Calculated properties

Experiment gives MgWO4 (P2/c) an optical gap of 4.17 eV (at an unstated temperature, by ultraviolet–visible spectroscopy, on a sample made by solid-state reaction) and a band gap of 4.06 eV (wolframite, monoclinic). Within r2SCAN+U, wolframite-type MgWO4 (P2/c) is found to have a calculated least direct gap of 4.04 eV and a calculated band gap with spin-orbit coupling of 3.93 eV.
potassium pentaselenide (Cmcm) was studied in HSE06, where its calculated least direct gap equals 1.20 eV and its calculated band gap with spin-orbit coupling equals 1.13 eV.